Formula	Space group	System	experiment	Method	Result
Sb2S3	P21/c	-1.6% biaxial strain in the (010) plane	-	rVV10	E(ε) − E(0) 2.912 meV/atom; average in-plane normal stress (+ tensile, − compressive) -1.117 GPa
TiO₂-II	-	-1.5% biaxial strain parallel to (001), zero out-of-plane strain	TiO2 (Pbcn): band gap = 3.18 eV (powder, nanostructure, valence-loss EELS and UV-VIS diffuse reflectance)	DD-r2SCANH	calculated energy band gap 4.42 eV